Simulation summary

LAK gives CoNi2Si6 in Immm (+2% uniaxial strain along [100]) a mean atomic volume of 13.0 Å3/atom.
rev-vdW-DF2 predicts that trigonal MoSSe in P-3m1 has a mean atomic volume of 19.1 Å3/atom.
DFT-PBEsol predicts that hexagonal Pt2Cu3La in P6/mmm (ε_[1-100] = -1.6%, uniaxial) has a mean atomic volume of 16.3 Å3/atom.
GFN1-xTB (tight binding) predicts that Ga2AlAs3 in Imm2 (-2% biaxial strain in the (001) plane) has a mean atomic volume of 22.8 Å3/atom.
DFT-PBE predicts that monoclinic GaAuS2 in C2/m has a mean atomic volume of 18.4 Å3/atom.
SevenNet-0 (machine-learned potential) gives monoclinic ordered NiSi0.125Ge0.875 in Pm a mean atomic volume of 13.4 Å3/atom.
PET-OMAD-S (machine-learned potential) predicts that cubic magnesium monoxide in Pm-3n has a mean atomic volume of 14.6 Å3/atom. In the lab, MgO (Fm-3m) shows a volume of 9.34 Å³/atom (296 K, diffraction).
MACE-MPA-0 (machine-learned potential) predicts that Y2O3 in P21/m has a mean atomic volume of 14.1 Å3/atom. Experiment gives Y2O3 (Ia-3) a volume of 14.90 Å³/atom (295 K, diffraction).
PET-OMAD-S (machine-learned potential) predicts that orthorhombic ordered Sn0.4Ge0.3Si0.3 in Imm2 has a mean atomic volume of 26.3 Å3/atom.
rev-vdW-DF2 predicts that monoclinic ordered PbS0.25Se0.25Te0.5 in C2/m (ε_[100] = +0.75%, uniaxial) has a mean atomic volume of 32.5 Å3/atom.
MACE-MPA-0 (machine-learned potential) gives tetragonal AlCuPt6 in P4/mmm a mean atomic volume of 14.9 Å3/atom.
rVV10 gives orthorhombic gold(II) fluoride in Pbca a mean atomic volume of 15.8 Å3/atom.
DFT-PBEsol predicts that tetragonal PdCoMn2 in P4/mmm (ε_[001] = -2%, uniaxial) has a mean atomic volume of 12.8 Å3/atom.
DFT-PBE gives tetragonal AgNaCl2 in P4/mmm a mean atomic volume of 22.8 Å3/atom.
SevenNet-0 (machine-learned potential) predicts that tetragonal ordered MgSn0.5Si0.5As2 in I-4 has a mean atomic volume of 26.3 Å3/atom.
RPBE predicts that tetragonal Zn3CuNi2 in P4/mmm (under biaxial strain of -2% in the (110) plane) has a mean atomic volume of 12.5 Å3/atom.
DFT-PBEsol predicts that orthorhombic ordered Cd0.75Hg0.25S0.25Te0.75 in Pmm2 has a mean atomic volume of 31.7 Å3/atom.
DFT-r2SCAN gives orthorhombic disodium disilicate in Ccc2 (under biaxial strain of +1% in the (001) plane) a mean atomic volume of 13.9 Å3/atom. In the lab, unstrained Na2Si2O5 (P21/c) shows a volume of 12.80 Å³/atom (diffraction).
DFT-r2SCAN gives orthorhombic Ti2HfSiO8 in Pmmm (at a pressure of 7.5 GPa) a mean atomic volume of 10.1 Å3/atom.
DFT-PBEsol gives rhombohedral Ni2Co2RuSi10 in R3m (at a pressure of 4.5 GPa) a mean atomic volume of 12.8 Å3/atom.
DFT-PBEsol predicts that tetragonal Al2NP in P-4m2 has a mean atomic volume of 14.8 Å3/atom.
PBE+D3(BJ) predicts that trigonal hafnium(IV) telluride in P-3m1 has a mean atomic volume of 28.5 Å3/atom.
DFT-PBEsol gives rhombohedral V2Hf3N5 in R-3m (under biaxial strain of +1% in the (0001) plane) a mean atomic volume of 10.3 Å3/atom.
SevenNet-l3i5+D3(BJ) (machine-learned potential) gives tetragonal ordered Zn2Ge0.5Si0.5O4 in I-4 a mean atomic volume of 12.0 Å3/atom.
DFT (LDA) predicts that ZrTi3Si4 in Pm (+1% biaxial strain in the (001) plane) has a mean atomic volume of 15.1 Å3/atom.
DFT (LDA) predicts that tetragonal CuNaCl2 in P4/mmm has a mean atomic volume of 17.3 Å3/atom.
SevenNet-0 (machine-learned potential) gives Pb2TiBiO6 in Fm-3m a mean atomic volume of 14.5 Å3/atom.
MACE-MPA-0 (machine-learned potential) predicts that tetragonal disilver telluride in I4/mmm has a mean atomic volume of 25.4 Å3/atom. As measured, Ag2Te (P21/c) has a volume of 22.61 Å³/atom (diffraction).
DFT-PBE predicts that monoclinic TaGeSi in Cm has a mean atomic volume of 15.7 Å3/atom.
GFN1-xTB (tight binding) gives trigonal ordered Ga0.875Al0.125P in P3m1 a mean atomic volume of 22.4 Å3/atom.
DFT (LDA) gives GaSb in P4/nmm a mean atomic volume of 22.5 Å3/atom.
DFT-r2SCAN predicts that trigonal Al10WNb in P312 (under biaxial strain of +1% in the (0001) plane) has a mean atomic volume of 15.7 Å3/atom.